First-principles data

- Li2AgPb in F-43m: DFT-r2SCAN shear modulus of elasticity 18.4 GPa, Young's modulus (Y) 48.7 GPa, lateral contraction ratio ν 0.32, calculated density 7.30 g/cm3, B 45.0 GPa, AU 5.2
- Ca2NiAuN in P4/mmm: DFT-r2SCAN calculated band gap 0.0 eV
- AgScCr2O8·2H2O in P-1: DFT-r2SCAN C24 -9.6 GPa, C25 4.8 GPa, C26 -5.6 GPa, C34 5.7 GPa, C35 6.6 GPa, C36 -3.4 GPa
- UNpMnFe in F-43m: DFT-r2SCAN D(EF) with spin-orbit interaction 1.13 per eV per atom
- Ag2CdO4 in I41/a: r2SCAN + SOC electronic band gap at the r2SCAN+SOC level 1.11 eV
- monoclinic SrNb2O6: DFT-r2SCAN C44 72.8 GPa, C55 63.3 GPa, C66 81.0 GPa, C15 6.8 GPa, C25 -6.5 GPa, C35 -5.8 GPa
- La4Mg7Ge6 in C2/m: DFT-r2SCAN average QTAIM atomic volume of La 24.8 Å³, average QTAIM atomic volume of Mg 7.7 Å³, average QTAIM atomic volume of Ge 42.0 Å³
- Mg5ZnCl12 in C2/m: DFT-HSE06 calculated band gap 6.5 eV
- Cs(NH3)NH2 in Pnma: r2SCAN shifted to the HSE06 gap refractive index na at 589 nm 1.64, refractive index nb at 589 nm 1.70, refractive index for 589 nm light polarised parallel to the c-axis 1.65
- AgAu6Zn4 in I-42m: DFT-r2SCAN unscreened Drude plasma energy 5.45 eV, localised surface plasmon Q factor (−ε1/ε2) for 633 nm light 1.6, opaque-surface solar absorptance α_sol 18 %, visible light transmittance of a 10 nm film 25 %, spectral width of the indefinite-permittivity range 0.00 eV, mean imaginary dielectric constant ε₂ due to interband transitions at wavelengths of 800 to 2500 nm 85
- V3Ni4Ga2 in P-3m1: DFT-r2SCAN bulk modulus B0 197 GPa
- BaMg2ZnSe4 in Cmcm: r2SCAN+rVV10 mh* along c 0.31 m_0, hole mass along the a-axis 1.8 m_0, hole mass along the b-axis 2.0 m_0
- Cs2Ag2PbBr6 in C2/m: r2SCAN+rVV10 E_above_hull 56 meV atom⁻¹, cohesion energy 2.96 eV atom⁻¹, calculated density 4.83 g/cm3, E_form (SOC) -1.129 eV atom⁻¹
- LaPt2P2 in P4/nmm: DFT-r2SCAN spectral reflectance R(λ) at 450 nm 42 %, spectral reflectance R(λ) at 550 nm 41 %, spectral reflectance R(λ) at 633 nm 46 %, spectral reflectance R(λ) at 650 nm 46 %
- Mn2RhSe4 in Cm: DFT-r2SCAN formation enthalpy -0.7 eV atom⁻¹
- Mn3FeSn2(PO4)6 in P1: r2SCAN+U size of the spin moment per iron atom with spin-orbit interaction included 3.95 Bohr magnetons, net spin moment with SOC 9.00 μB per formula unit
- YCoSn2 in Immm: DFT-r2SCAN average Y Bader charge 1.64 e, average Co Bader charge -0.73 e, average Sn Bader charge -0.45 e
- columbite-type MgV2O6 in Pbcn: DFT-HSE06 calculated direct band gap 3.62 eV, calculated electronic band gap Eg with SOC included 3.56 eV
- Ba4AsPO in Cmcm: r2SCAN+rVV10 formation enthalpy -1.8 eV atom⁻¹
- CoRe2O8·4H2O in P-1: r2SCAN+U+rVV10 electron m* at 10° relative to [1−1−1] 2.7 m_0, electron m* at 7° relative to [11−1] 9.3 m_0, electron m* at 11° relative to [1−11] 30 m_0
- ScGa5 in Cmmm: DFT-r2SCAN average volume per atom 17 Å³ per atom
- C8H13N2O5P in Pc: r2SCAN+rVV10 bulk modulus B0 16 GPa
- C2H12F6N6Zr in P-1: r2SCAN+rVV10 average QTAIM atomic volume of Zr 9.6 Å³, average QTAIM atomic volume of C 4.2 Å³, average QTAIM atomic volume of N 16.2 Å³, average QTAIM atomic volume of H 2.7 Å³, average QTAIM atomic volume of F 15.2 Å³
- Ca2Pd6BAs in Pmmn: DFT-r2SCAN absorptive part of the interband relative permittivity at 3 eV 8.8, absorptive part of the interband relative permittivity at 5 eV 5.1
- CsCe2S6 in Amm2: DFT-HSE06 calculated band gap 0.7 eV
- RbGd2Ag3Te5 in Cmcm: r2SCAN+rVV10 average volume per atom 30 Å³ per atom [expt.: volume = 30.57 Å³/atom (293 K, diffraction)]
- TiIrZnGa in F-43m: DFT-r2SCAN DOS effective mass md* of the conduction band 3.5 m_0, effective DOS Nc (T = 300 K) 1.7e+20 cm^-3, gap to the next-higher conduction band 0.52 eV, effective mass of holes 0.72 m_0, m*_DOS,h 3.3 m_0, Nv at room temperature 1.5e+20 cm^-3
- KBrCl2 in P21/c: r2SCAN+rVV10 shortest Br–Cl bond length 2.40 Å, shortest K–Cl bond length 3.06 Å
- MgGe2Se3 in Immm: DFT-r2SCAN formation enthalpy -0.6 eV atom⁻¹
- Sr3Pd2Zn4 in C2/m: DFT-r2SCAN formation enthalpy -0.4 eV atom⁻¹
- Rb3HgGe2Br9 in P-3m1: r2SCAN + SOC VB spin splitting 0.00 meV, valence-band spin-splitting strength αv 0.00 eV Å, conduction-band spin splitting 0.00 meV, coefficient α of the linear-in-k spin splitting in the conduction band 0.00 eV Å
- Sr2Pt3Zn in P63/mmc: DFT-r2SCAN average Sr Bader charge 1.33 e, average Pt Bader charge -0.99 e, average Zn Bader charge 0.30 e